Simulation summary

At the SOGGA level, Y3MoO6 (R-3) (remark: doubtful: the cells may be in different spin or electronic states, so their differences needn't come from the stated change) shows a density of states within about 0.4 eV of the Fermi energy of 0.595 states/eV per atom.
According to MACE-MPA-0 (machine-learned potential), Na2TiWN4 (I-4) has a second-order elastic constant C44 of 40.93 GPa, a Poisson's ratio from the Hill-averaged bulk and shear moduli of 0.264, a longitudinal wave speed c_L in a polycrystal of 4.470 km s⁻¹, a shear sound speed (polycrystalline) of 2.532 km s⁻¹ and a Debye temperature Θ_D from the average sound velocity of 339.7 K.
At the GGA-PBEsol level, monoclinic Cu2SiS3 shows an atomic volume of 17.0 Å3/atom.
According to r²SCAN, Mn5Fe (Cm) (+0.8% (100) biaxial strain) has a longest Mn bond length in the first coordination shell of 2.482 Å and a lattice strain Δd/d_0 of the (100) planes of -0.676 %.
At the PBEsol+DMFT level, TiPt2Al4 (R-3m) shows a long-time d-shell moment in the paramagnet (maximum over sites) of 0.604 μB, a maximum instantaneous local moment of a d shell of 1.746 μB and a quasiparticle mass enhancement of 1.370.
At the r²SCAN level, Ti6RhCu (Cmmm) shows a calculated band gap of 0.00 eV.
According to r²SCAN, inverse Heusler Mn2CoAl (remark: doubtful) has an atomic volume of 13.0 Å3/atom.
According to SCAN, Fe2AsBr (R3m) (remark: not the ground state; doubtful: it includes the strain energy of another functional's geometry) has a ΔH_f of 0.24 eV/atom.
As measured, AgHgSI (Pmma) has a volume of 29.06 Å³/atom (diffraction). According to GGA-PBEsol, AgHgSI (Pmma) (remark: doubtful: it relaxed to a cell whose proportions differ from the given one's by over 8%) has an atomic volume of 28.1 Å3/atom.
At the GGA-PBEsol level, stishovite (silicon dioxide) shows a ΔE relative to Pa-3 of -349.7 meV/atom.
According to GGA-PBEsol, MnRu2Al3 (P4/mmm) (on the lattice of MnFe2Al3) has a calculated band gap of 0.00 eV.
According to rSCAN, a 2D sheet of bismuth oxide iodide (ε_biax = +0.75% in plane) has a m_h* (harmonic average over directions) of 0.503 mₑ, an E_strain of 1.043 meV/atom and a mean in-plane stress (σ_xx + σ_yy)/2 (negative in compression) of 0.908 N/m.
At the GGA-PBEsol level, orthorhombic MnCoSi ((001)-plane biaxial strain: +3%, cell clamped out of plane) shows a magnetization M of 1.17 μB/atom.
According to PBEsol+DMFT, MgPtNiIn (F-43m) has a long-time d-shell moment in the paramagnet (maximum over sites) of 0.134 μB, a maximum instantaneous local moment of a d shell of 0.925 μB and a quasiparticle mass enhancement of 1.308.
According to PET-OMAD-S+D3(BJ) (machine-learned potential), CdZnS2 (P3m1) (-1% biaxial strain in the (0001) plane) has an atomic volume of 21.0 Å3/atom.
At the GFN1-xTB (tight binding) level, CuAu-type In0.5Ga0.5P shows an atomic volume of 24.1 Å3/atom.
At the HSE level, In4Al3Sb4As3 (Imm2) shows an effective mass of electrons of 0.06 mₑ.
Measurements on RhSi (P213) find a formation enthalpy of -122.17 kJ/mol. According to PET-OMat-S (machine-learned potential), rhodium silicide (C2/m) has a ΔH_f of -0.72 eV/atom.
At the HSE level, SnCd6Se5Te2 (R3m) shows a calculated band gap of 1.01 eV.
According to BEEF-vdW, IrPtRh4Ni2Al8 (Imm2) (uniaxial strain ε = -1.5% along [001]) has a density of states within about 0.4 eV of the Fermi energy of 0.472 states/eV per atom.
According to GAM, GeClBr (C2/m) (at 4 GPa) has an effective mass of electrons of 0.43 mₑ.
According to LDA (VWN), Pt5Zn (P4/mmm) has a density of states within about 0.2 eV of the Fermi energy of 1.285 states/eV per atom.
At the PET-MAD-S 1.6 (machine-learned potential) level, Zr5Ga6 (Cmmm) shows an arithmetic mean of the Voigt and Reuss shear moduli of 71.58 GPa, an E_VRH of 177.9 GPa, a Poisson's ratio from the Hill-averaged bulk and shear moduli of 0.242, a longitudinal wave speed c_L in a polycrystal of 5.489 km s⁻¹, a shear sound speed (polycrystalline) of 3.200 km s⁻¹ and a Debye temperature Θ_D from the average sound velocity of 396.9 K.
At the HSE level, Pb6Se5Te (P-3m1) shows a calculated band gap of 0.86 eV.
At the HSE06+D3(BJ) level, C12H12Br2Cl2AgN2 (P-1) shows a density of states within about 0.4 eV of the Fermi energy of 0.091 states/eV per atom.
According to HISS, Hf3PN (Cmcm) has a density of states within about 0.2 eV of the Fermi energy of 0.193 states/eV per atom.
According to r²SCAN+D3(BJ)-ATM, Ag7Cu3 (C2/m) has a density of states within about 0.2 eV of the Fermi energy of 0.259 states/eV per atom.
At the GGA-PBEsol level, Mn4Fe4Ni (I4/mmm) shows a ΔH_f of 0.09 eV/atom.
At the r²SCAN level, MgZnTe2 (Pmn21) (+2% uniaxial strain along [100]) shows a calculated direct band gap of 2.215 eV.
According to revTPSS, Y3InN2 (P63/mmc) (at 16 GPa) has a density of states within about 0.4 eV of the Fermi energy of 0.399 states/eV per atom.
According to HSE, W2RuPt (P4/mmm) has an atomic volume of 14.8 Å3/atom.
According to r²SCAN, aluminum monosulfide (Pnnm) has an atomic volume of 23.2 Å3/atom.